Simulation summary

Compound & Symmetry & System & Functional & Remark & Result & experiment \\
\hline
InSe (indium(II) selenide) & - & free-standing 2D crystal, bilayer, one layer rotated by 180°, Se directly above In & PBE+D3(BJ) & - & a 4.022 Å; mean nearest-neighbour (NN) spacing 2.659 Å; z$_{max}$ − z$_{min}$ of the atomic positions 13.78 Å; center-to-center interlayer distance 8.396 Å & - \\
CuPt-ordered GaAlAs$_2$ & - & - & PBE & - & a 4.068 Å; cell parameter along the c axis 19.92 Å; volumetric mass density 4.303 g/cm3; mean nearest-neighbour (NN) spacing 2.487 Å; average distance between Al and its 4 nearest neighbours 2.485 Å & - \\
Al$_2$GeI$_2$ & - & free-standing 2D crystal, bilayer, one layer rotated by 180°, I directly above Al & PBE+D3(BJ) & - & a 3.875 Å; mean nearest-neighbour (NN) spacing 2.741 Å; z$_{max}$ − z$_{min}$ of the atomic positions 16.46 Å; center-to-center interlayer distance 9.973 Å & - \\
TaSTe & - & free-standing 2D crystal, two monolayers in the same orientation, sulfur above sulfur & PBE+D3(BJ) & - & a 3.483 Å; mean nearest-neighbour (NN) spacing 2.577 Å; z$_{max}$ − z$_{min}$ of the atomic positions 9.636 Å; center-to-center interlayer distance 6.259 Å & - \\
cubic strontium titanium trioxide & Pm-3m, #221 & - & PBE & - & a 3.938 Å; volumetric mass density 4.989 g/cm3; mean nearest-neighbour (NN) spacing 2.132 Å; average distance between Ti and its 6 nearest neighbours 1.969 Å & a = 3.905 Å (cubic perovskite, single crystal, XRD), density 5.1 g/cm³ (cubic, 298 K) \\
NbS2 & - & sheet, two layers, turned 180°, S over a hollow & PBE+D3(BJ) & - & a 3.303 Å; mean nearest-neighbour (NN) spacing 2.465 Å; z$_{max}$ − z$_{min}$ of the atomic positions 8.937 Å; center-to-center interlayer distance 5.798 Å & - \\
MoS$_2$ (moly disulfide) & - & free-standing 2D crystal, parallel bilayer, S-on-Mo stacking & PBE+D3(BJ) & - & a 3.152 Å; mean nearest-neighbour (NN) spacing 2.401 Å; z$_{max}$ − z$_{min}$ of the atomic positions 9.158 Å; center-to-center interlayer distance 6.024 Å & - \\
SrO$_2$ (strontium dioxide) & Cmcm, #63 & - & PBEsol & - & a 5.144 Å; lattice parameter b 8.202 Å; cell parameter along the c axis 4.873 Å; volumetric mass density 3.865 g/cm3; mean nearest-neighbour (NN) spacing 1.825 Å; average distance between Sr and its 8 nearest neighbours 2.532 Å & SrO2 (tetragonal, I4/mmm): density 4.78 g/cm³ (298 K) \\
InGaSb2 & P3m1 & - & PBEsol & - & a 4.453 Å; cell parameter along the c axis 7.349 Å; volumetric mass density 5.632 g/cm3; mean nearest-neighbour (NN) spacing 2.697 Å; average distance between In and its 4 nearest neighbours 2.788 Å & - \\
In$_2$GaN$_3$ & P3m1, #156 & - & PBEsol & - & a 3.410 Å; cell parameter along the c axis 8.411 Å; volumetric mass density 6.691 g/cm3; mean nearest-neighbour (NN) spacing 2.046 Å; average distance between Ga and its 4 nearest neighbours 2.020 Å & - \\
TaSe$_2$ (tantalum(IV) selenide) & - & free-standing 2D crystal, 2L, θ = 180°, Se atop Se & PBE+D3(BJ) & - & a 3.432 Å; mean nearest-neighbour (NN) spacing 2.598 Å; z$_{max}$ − z$_{min}$ of the atomic positions 10.20 Å; center-to-center interlayer distance 6.834 Å & - \\
CdI2 & - & sheet & PBE+D3(BJ) & - & a 4.242 Å; mean nearest-neighbour (NN) spacing 3.006 Å; z$_{max}$ − z$_{min}$ of the atomic positions 3.484 Å & - \\
BiSbSTe$_2$ & - & free-standing 2D crystal, bilayer, one layer rotated by 180°, Te directly above Sb & PBE+D3(BJ) & - & a 4.175 Å; mean nearest-neighbour (NN) spacing 2.962 Å; z$_{max}$ − z$_{min}$ of the atomic positions 16.85 Å; center-to-center interlayer distance 9.890 Å & - \\
MoTe$_2$ (molybdenum(IV) telluride) & - & free-standing 2D crystal, two monolayers in the same orientation, tellurium above tellurium & rev-vdW-DF2 & - & a 3.539 Å; mean nearest-neighbour (NN) spacing 2.731 Å; z$_{max}$ − z$_{min}$ of the atomic positions 11.45 Å; center-to-center interlayer distance 7.823 Å & - \\
ZnHgSTe & P3m1, #156 & - & r²SCAN & - & a 4.258 Å; cell parameter along the c axis 6.946 Å; volumetric mass density 6.482 g/cm3; mean nearest-neighbour (NN) spacing 2.471 Å; average Zn nearest-neighbor distance 2.318 Å & - \\
Sb$_3$AlAs$_4$ & Pmm2, #25 & - & PBE & - & a 4.063 Å; lattice parameter b 11.28 Å; cell parameter along the c axis 4.434 Å; volumetric mass density 5.655 g/cm3; mean nearest-neighbour (NN) spacing 2.649 Å; average distance between As and its 3 nearest neighbours 2.696 Å & - \\
trigonal lithium metaniobate & - & - & PBE & - & a 5.186 Å; cell parameter along the c axis 14.00 Å; volumetric mass density 4.517 g/cm3; mean nearest-neighbour (NN) spacing 1.924 Å; average distance between Li and its 6 nearest neighbours 2.173 Å & a = 5.147, c = 13.856 Å (298 K, stoichiometric composition, X-ray diffraction), density 4.64 g/cm³ (trigonal 3m, single crystal) \\
TiMoSeS & P3m1, #156 & - & PBEsol & - & a 3.256 Å; cell parameter along the c axis 6.594 Å; volumetric mass density 6.992 g/cm3; mean nearest-neighbour (NN) spacing 2.456 Å; average distance between Mo and its 6 nearest neighbours 2.518 Å & - \\
AgCuSn & I4/mmm, #139 & - & r²SCAN & - & a 4.184 Å; cell parameter along the c axis 12.63 Å; volumetric mass density 8.715 g/cm3; mean nearest-neighbour (NN) spacing 2.712 Å; average distance between Ag and its 9 nearest neighbours 2.827 Å & - \\
SrPtAs & P6$_3$/mmc, #194 & - & LDA & - & a 4.217 Å; cell parameter along the c axis 8.819 Å; volumetric mass density 8.747 g/cm3; mean nearest-neighbour (NN) spacing 2.718 Å; average distance between Sr and its 12 nearest neighbours 3.284 Å & a = 4.244, c = 8.989 Å (powder X-ray diffraction) \\
CdSiSeTe2 & - & sheet, two layers, turned 180°, Te over Se & rev-vdW-DF2 & - & a 3.820 Å; mean nearest-neighbour (NN) spacing 2.779 Å; z$_{max}$ − z$_{min}$ of the atomic positions 17.25 Å; center-to-center interlayer distance 10.36 Å & - \\
MnFeNi & I4mm, #107 & - & PBE & not the ground state & a 2.444 Å; cell parameter along the c axis 11.15 Å; volumetric mass density 8.451 g/cm3; mean nearest-neighbour (NN) spacing 2.444 Å; average distance between Ni and its 12 nearest neighbours 2.490 Å & - \\
InS (indium(II) sulfide) & - & free-standing 2D crystal & PBE+D3(BJ) & - & a 3.860 Å; mean nearest-neighbour (NN) spacing 2.531 Å; z$_{max}$ − z$_{min}$ of the atomic positions 5.189 Å & - \\
Zr$_4$CN$_3$ & C2/m, #12 & - & r²SCAN & - & a 10.84 Å; lattice parameter b 3.266 Å; cell parameter along the c axis 5.657 Å; volumetric mass density 7.052 g/cm3; mean nearest-neighbour (NN) spacing 2.296 Å; angle between the a and c axes of the conventional cell 99.98 degrees & - \\
KLiNb$_2$O$_6$ & R3, #146 & - & PBEsol & - & a 5.548 Å; cell parameter along the c axis 13.97 Å; volumetric mass density 4.386 g/cm3; mean nearest-neighbour (NN) spacing 1.980 Å; average distance between Nb and its 3 nearest neighbours 1.884 Å & - \\
BiAsSe2Te & - & sheet, two layers, turned 180°, Te over Se & PBE+D3(BJ) & - & a 4.017 Å; mean nearest-neighbour (NN) spacing 2.832 Å; z$_{max}$ − z$_{min}$ of the atomic positions 17.34 Å; center-to-center interlayer distance 10.49 Å & - \\
HfSe2 & - & sheet & PBE+D3(BJ) & - & a 3.730 Å; mean nearest-neighbour (NN) spacing 2.672 Å; z$_{max}$ − z$_{min}$ of the atomic positions 3.164 Å & - \\
TiTe$_2$ (titanium(IV) telluride) & - & free-standing 2D crystal, two monolayers in the same orientation, tellurium above tellurium & PBE+D3(BJ) & - & a 3.666 Å; mean nearest-neighbour (NN) spacing 2.752 Å; z$_{max}$ − z$_{min}$ of the atomic positions 10.82 Å; center-to-center interlayer distance 7.287 Å & - \\
β-strontium disilicide & I4$_1$/amd, #141 & - & r²SCAN & - & a 4.447 Å; cell parameter along the c axis 13.82 Å; volumetric mass density 3.495 g/cm3; mean nearest-neighbour (NN) spacing 2.610 Å; average distance between Si and its 3 nearest neighbours 2.437 Å & a = 4.438, c = 13.83 Å (α-ThSi2 type, high-pressure high-temperature synthesised form, X-ray diffraction), density 3.51 g/cm³ (α-ThSi2 type, high-pressure high-temperature synthesised form, X-ray diffraction) \\
AgTaO3 & R-3c & - & PBEsol & - & a 5.480 Å; cell parameter along the c axis 13.81 Å; volumetric mass density 9.345 g/cm3; mean nearest-neighbour (NN) spacing 2.067 Å; average distance between Ag and its 3 nearest neighbours 2.368 Å & AgTaO3 (perovskite type): density 9.244 g/cm³ (X-ray cell volume) \\
rutile titanium(IV) oxide & - & - & PBEsol & - & a 4.594 Å; cell parameter along the c axis 2.943 Å; volumetric mass density 4.270 g/cm3; mean nearest-neighbour (NN) spacing 1.944 Å; average distance between Ti and its 6 nearest neighbours 1.955 Å & a = 4.59 Å (tP6), density 4.25 g/cm³ (rutile, from X-ray cell) \\
Mn2CuCoGe2 & P-6m2 & - & PBE & - & a 4.111 Å; cell parameter along the c axis 5.272 Å; volumetric mass density 8.128 g/cm3; mean nearest-neighbour (NN) spacing 2.448 Å; average distance between Ge and its 11 nearest neighbours 2.607 Å & - \\